Calculated properties

NiIrMnV [Pmmm], +2% uniaxial strain along [100] by DFT (r2SCAN) (remark: doubtful) -> total magnetic moment per atom 0.6 Bohr magnetons per atom
La10PN [P2/m] by PET-OMAD-S (machine-learned potential) -> lowest optical phonon frequency at Γ (imaginary shown as negative) -49.36 cm⁻¹
AlLuLi2O4 [I-42m] by PET-OMAD-S (machine-learned potential) (remark: doubtful: it relaxed to a cell whose proportions differ from the given one's by over 8%) -> V/N 11 Å³/atom
Zn5Mo [Cmmm] by DFT (r2SCAN) -> V/N 14 Å³/atom
L10 PtV, +2% uniaxial strain along [001] by hybrid DFT (HSE06) -> lowest optical phonon frequency at Γ (imaginary shown as negative) 165.8 cm⁻¹
Ge2Sn3Si2C [Amm2] by hybrid DFT (HSE06) (remark: doubtful: the cell and its end members may not have kept one structure) -> formation energy referenced to the Amm2 phases of Ge2Si5C and Ge2Sn5C 154.3 meV/atom
ZnK2Cs2As2 [R-3m], on the lattice of Cs2K2ZnSb2 by SevenNet-0 (machine-learned potential) (remark: without LO-TO splitting) -> top zone-centre optical mode 288 cm⁻¹
In3AlN2As2 [C2] by DFT-PBEsol -> lowest optical phonon frequency at Γ (imaginary shown as negative) 68.64 cm⁻¹
AlIn4N2Sb3 [R3m] by DFT (r2SCAN) (remark: without LO-TO splitting) -> top zone-centre optical mode 685 cm⁻¹
Pt2SO [Fmmm] by PET-OMAD-S (machine-learned potential) -> bulk modulus K 148 GPa
LiLaSTe [R-3m] by DFT (r2SCAN) -> lowest optical phonon frequency at Γ (imaginary shown as negative) 53.20 cm⁻¹
CdZn3Mg2S2Se4 [P1], -3% biaxial strain in the (100) plane by DFT-PBEsol -> lowest optical phonon frequency at Γ (imaginary shown as negative) 45.95 cm⁻¹
Zn4HfTi [F-43m] by MACE-MPA-0 (machine-learned potential) -> lowest optical phonon frequency at Γ (imaginary shown as negative) 93.21 cm⁻¹
In5Ag [P-62m] by hybrid DFT (HSE06) (remark: doubtful: it relaxed to a cell whose proportions differ from the given one's by over 8%) -> V/N 25 Å³/atom
BaSrF4 [R-3m] by PET-MAD-S 1.6 (machine-learned potential) -> V/N 18 Å³/atom
AlIn2P2As [Cm] by r2SCAN+D4 -> electron effective mass m* 0.10 m0
ZnPdYLa [F-43m] by DFT (LDA) -> V/N 22 Å³/atom
Sb2Se3 [P21/m] by DFT (LDA) -> enthalpy of formation -0.2 eV per atom; vs measured: Sb2Se3 (Pnma): formation enthalpy = -128 kJ/mol (at 298.15 K, by direct synthesis calorimetry)
AgBaP [I41md] by PET-OMat-S (machine-learned potential) -> V/N 27 Å³/atom; vs measured: AgBaP (P63/mmc): volume = 25.76 Å³/atom (diffraction)
La3BiO6 [R-3] by PBEsol+D3 (remark: doubtful: it includes the strain energy of another functional's geometry) -> enthalpy of formation -3.0 eV per atom
Sn2Zn [Fm-3m] by mBEEF -> enthalpy of formation 0.1 eV per atom
MgLaAg2 [R-3m] by TPSS -> V/N 24 Å³/atom
AlGa2BN4 [P-42m] by DFT (r2SCAN) -> enthalpy of formation -0.8 eV per atom
Zn5STe4 [R3m] by DFT (LDA) -> V/N 26 Å³/atom
HfIn3N4 [Pm-3m], +0.8% biaxial strain in the (110) plane by MACE-MPA-0 (machine-learned potential) -> strain energy 1.377 meV/atom, average of the two in-plane principal stresses (tension taken as positive) 2.117 GPa
AlFe [Cmcm] by r2SCAN+rVV10 -> total magnetic moment per atom 1.1 Bohr magnetons per atom
LaLuNb2O8 [Cm], -1% biaxial strain in the (001) plane by DFT (r2SCAN) -> maximum first-shell bond length around oxygen 2.394 Å, out-of-plane strain ε_⊥ for the (001) orientation 0.863 %
CuMgSe2 [Cm] by hybrid DFT (HSE06) -> DOS within ~0.2 eV of E_F 0.369 states/eV per atom
HgAg2GeS4 [I-42m], -1% biaxial strain in the (001) plane by hybrid DFT (HSE06) -> calculated band gap 1.3 eV
SrAg2SnGe [Imm2] by DFT (r2SCAN) -> DOS within ~0.2 eV of E_F 0.262 states/eV per atom
CaMg5As4 [P-3m1], -1.5% biaxial strain in the (10-10) plane by HSE12 (remark: without LO-TO splitting) -> top zone-centre optical mode 299 cm⁻¹
AgPdTi4 [Cmmm] by DFT (r2SCAN) -> lowest optical phonon frequency at Γ (imaginary shown as negative) -27.70 cm⁻¹